Simulation summary

formula  symmetry  system  method  result  experiment
Mo5N9  P-6m2  -  r²SCAN  calculated bandgap energy 0.00 eV  -
Ba8Y4CuW3O24  I4/mmm  -  r2SCAN+U  formation energy from the elements -3.08 eV atom⁻¹  -
orthorhombic lanthanum gallium oxide  Pnma  -  HSE  calculated direct band gap 5.48 eV; calculated electronic band gap Eg with SOC included 5.38 eV  band gap 4.4 eV, band gap 4.4 eV (orthorhombic perovskite)
gamma-C2S  -  -  HSE  calculated bandgap energy 5.98 eV  -
MnFe2GaO6  P-1  -  r2SCAN+U  B0 208 GPa  -
KTaAs2  R-3m  -  r²SCAN  cell volume per atom 23.6 Å3/atom  -
NaLiAc2O2Te2  Pccm  -  r2SCAN+rVV10  ρ_calc 6.62 g/cm³; energy relative to competing phases 36 meV per atom; cohesive energy (E_coh) 5.12 eV atom⁻¹  -
Ti2VO6  C2/m  -  r2SCAN+rVV10  magnetic moment 0.00 μB/atom  -
Cu2Ga2TeSe3  C2  -  r²SCAN  ρ_calc 5.66 g/cm³; energy relative to competing phases 14 meV per atom; cohesive energy (E_coh) 3.42 eV atom⁻¹  -
Ba9Nb7F53  P1  -  r²SCAN  B0 40 GPa  -
BiSbSeS2  Pnma  -  vdW-DF-cx  magnetic moment 0.00 μB/atom  -
TlHo2(AsO4)3  Fddd  -  r2SCAN+rVV10  energy separation to the next conduction band at the CBM 0.46 eV; smallest separation ΔE_min to the next band for near-edge hole states 0.00 eV; minimum eigenvalue of the hole effective-mass tensor 2.85 mₑ; mh* along the heaviest direction 6.59 mₑ; abs(Ev↑ − Ev↓) 0.00 eV; energy separation to the next band at the valence band maximum 0.20 eV  -
Ti3VO6 (0001)  R-3  -  r²SCAN  surface energy γ 1.40 J m-2  -
KTiON  P4/nmm  -  r²SCAN  B0 87 GPa  -
KBiO3  R-3  -  HSE  calculated direct band gap 2.77 eV; calculated electronic band gap Eg with SOC included 2.68 eV  KBiO3 (phase not stated): band gap 2.04 eV
CsRb3Lu4O8  R-3m  -  r²SCAN  ρ_calc 7.60 g/cm³; energy relative to competing phases 8 meV per atom; cohesive energy (E_coh) 5.61 eV atom⁻¹  -
Hf2N2Te  P-3m1  -  r2SCAN+rVV10  G 80 GPa; elastic modulus (E) 206 GPa  -
Ir4GaGe4  P-4c2  -  r²SCAN  ρ_calc 12.72 g/cm³; energy relative to competing phases 43 meV per atom; cohesive energy (E_coh) 5.54 eV atom⁻¹; electronic DOS g(EF) 0.31 per eV per atom  -
ZnAl2SiN4  Pmn2_1  -  r2SCAN+rVV10  cell volume per atom 10.3 Å3/atom  -
RbB4CN3  Cmcm  neutral N vacancy (V_N)  r2SCAN with the RPA's correction  N vacancy formation energy with RPA correction 7.18 eV  -
Ba3Si2Po6  R-3c  -  r²SCAN  calculated bandgap energy 1.77 eV  -
CdP2H  P2/c  -  r²SCAN  formation energy from the elements -0.11 eV atom⁻¹  -
Zn3BeO4  I-42m  -  DD-RSH-CAM with spin-orbit coupling  calculated bandgap energy 4.90 eV  -
Si3Te2O12  R-3  -  HSE  calculated direct band gap 4.97 eV; calculated electronic band gap Eg with SOC included 4.98 eV; ρ_calc 3.89 g/cm³; energy relative to competing phases 32 meV per atom  -